Computed values

Within DFT-r2SCAN, indium replacing silicon (In_Si) (site 4 of 4) in IrPt3Si4 (space group Pm, monoclinic) (substituted fraction x = 1/16) is found to have a DOS within ~0.4 eV of EF of 0.215 states/eV per atom.

Neutral interstitial boron (B_i) in C15 HfZn2 (space group Fd-3m, cubic) (periodic cell with 24 atoms) was studied in DFT-PBEsol, where its DOS within ~0.4 eV of EF equals 0.742 states/eV per atom.

Within DFT-PBEsol, Cd substituting for Li in Li2CuP (space group P63/mmc) (1 in 16) is found to have a DOS within ~0.4 eV of EF of 0.099 states/eV per atom.

Within PW91, a two-dimensional crystal of Ca2CuO2Br2 (remark: doubtful) is found to have a DOS within ~0.4 eV of EF of 0.115 states/eV per atom.

Chlorine replacing oxygen (Cl_O) in CdZnO2 (space group R-3m, rhombohedral) (25% Cl doping) was studied in r2SCAN+SOC, where its DOS within ~0.4 eV of EF equals 0.075 states/eV per atom.

Within DFT-r2SCAN, neutral antisite germanium on the silicon sublattice (Ge_Si) in Ir4SiGe3 (space group R3, rhombohedral) (periodic cell with 32 atoms) is found to have a DOS within ~0.4 eV of EF of 0.181 states/eV per atom.

Within RPBE, ruthenium replacing niobium (Ru_Nb) in TaNb2N3 (space group P-6m2, hexagonal) (substituted fraction x = 1/8) is found to have a DOS within ~0.4 eV of EF of 0.202 states/eV per atom.

Hf6ZrN7 (space group C2/m) was studied in DFT (LDA), where its DOS within ~0.4 eV of EF equals 0.317 states/eV per atom.

Within DFT-PBE, manganese replacing ruthenium (Mn_Ru) (site 3 of 4) in Ru4Ir (space group P-3m1, trigonal) (12.5% Mn doping) is found to have a DOS within ~0.4 eV of EF of 0.931 states/eV per atom.

A neutral boron monovacancy (V_B) (site 4 of 4) in WMoB4 (space group P-3m1, trigonal) (periodic cell with 48 atoms) was studied in DFT-PBEsol, where its DOS within ~0.4 eV of EF equals 0.287 states/eV per atom.

Within DFT-PBEsol, niobium replacing tantalum (Nb_Ta) (next to 2 As and 4 P) in Ta2AsP (space group Imm2, orthorhombic) (10% Nb doping) is found to have a DOS within ~0.4 eV of EF of 0.194 states/eV per atom.

Within DFT (LDA), manganese replacing iron (Mn_Fe) in AgFeO2 (space group R-3m, rhombohedral) (25% Mn doping) is found to have a DOS within ~0.4 eV of EF of 0.568 states/eV per atom, a spin polarization around the Fermi energy of -73.60 %, a total magnetization of the cell of 5.439 Bohr magnetons and a maximum spin magnetic moment on a single atom of 2.279 Bohr magnetons.

Within DFT (LDA), phosphorus replacing silicon (P_Si) in Si4C3Ge (space group P-43m, cubic) (substituted fraction x = 1/32) is found to have a DOS within ~0.4 eV of EF of 0.063 states/eV per atom.

Within optB88-vdW, Br substituting for S (site 4 of 4) in 6R-TaS2 (space group R3m) (1 in 16) is found to have a DOS within ~0.4 eV of EF of 0.435 states/eV per atom.

Within r2SCAN+rVV10, a neutral W vacancy (site 1 of 3) in W3MoGeSi7 (space group Cm) (36-atom cell) is found to have a DOS within ~0.4 eV of EF of 0.133 states/eV per atom.

WVS4 (space group P-6m2, hexagonal) was studied in DFT-r2SCAN, where its DOS within ~0.4 eV of EF equals 0.159 states/eV per atom, its spin polarization around the Fermi energy equals -37.59 % and its maximum spin magnetic moment on a single atom equals 0.843 Bohr magnetons.

Sn substituting for Sb in famatinite Cu3SbS4 (space group I-42m) (1 in 4) was studied in DFT-PBEsol, where its DOS within ~0.4 eV of EF equals 0.339 states/eV per atom.

Neutral antisite chromium on the zirconium sublattice (Cr_Zr) in HfZrCrN3 (space group P3m1, trigonal) (periodic cell with 36 atoms) was studied in DFT-PBE, where its DOS within ~0.4 eV of EF equals 0.338 states/eV per atom, its spin polarization around the Fermi energy equals 13.45 %, its total magnetization of the cell equals 3.252 Bohr magnetons and its maximum spin magnetic moment on a single atom equals 2.300 Bohr magnetons.

double perovskite Ba2FeMoO6 (space group Fm-3m, cubic) was studied in DFT-PBE, where its DOS within ~0.4 eV of EF equals 0.215 states/eV per atom, its spin polarization around the Fermi energy equals -96.62 % and its maximum spin magnetic moment on a single atom equals 3.579 Bohr magnetons. Experimentally, it has an ordered moment of 4.1 μB (for Fe, 10 K, neutron powder diffraction).

Within DFT-PBE, a neutral single vacancy (V_Ge) (site 1 of 2) in R8 Ge (space group R-3, rhombohedral) (+1% biaxial strain in the (0001) plane, 32-atom supercell) is found to have a DOS within ~0.4 eV of EF of 0.260 states/eV per atom.

Zr2CN (space group R-3m) was studied in DFT (LDA), where its DOS within ~0.4 eV of EF equals 0.249 states/eV per atom.

Within DFT-PBE, Be5Zr (space group P6/mmm, hexagonal) is found to have a DOS within ~0.4 eV of EF of 0.252 states/eV per atom, a G_VRH of 114.2 GPa, a polycrystalline Young's modulus (Hill) of 263.6 GPa, a C11 of 248.1 GPa, a C12 of 81.91 GPa and a C13 of 53.20 GPa.

Bromine replacing tellurium (Br_Te) (site 2 of 3) in In4GaTe5 (space group R-3m, rhombohedral) (20% Br doping) was studied in DFT-PBE, where its DOS within ~0.4 eV of EF equals 0.347 states/eV per atom.

A neutral silicon interstitial (Si_i) in RuCoNi2Si8 (space group P4/mmm, tetragonal) (periodic cell with 24 atoms) was studied in DFT-PBE, where its DOS within ~0.4 eV of EF equals 0.230 states/eV per atom.